Calculated properties

BiAlO3 in P4mm by PBE+D3(BJ) → volume 12 Å³/atom
tetragonal In8CoHo2 in P4/mmm by GGA-PBE → volume 23 Å³/atom
trigonal Ga2InN3 in P3m1 by GGA-PBEsol → volume 13 Å³/atom
Rb3Bi2 in C2/c by PET-OMAD-S (machine-learned potential) → volume 45 Å³/atom
monoclinic Al5GaTi6 in C2/m by PET-OMAD-S (machine-learned potential) → volume 16 Å³/atom
pyrochlore indium digermanate, at 3 GPa by revPBE+D3(BJ) → volume 11 Å³/atom [observed: In2Ge2O7 (C2/m) at ambient pressure: volume = 12.73 Å³/atom (300 K, diffraction)]
rhombohedral MnBO3 in R-3c by PET-OMat-S (machine-learned potential) → volume 9 Å³/atom
orthorhombic Sn2CdMgPbS5 in Fmm2, I4mm order with 40% unlike pairs by PET-MAD-S 1.6 (machine-learned potential) → volume 23 Å³/atom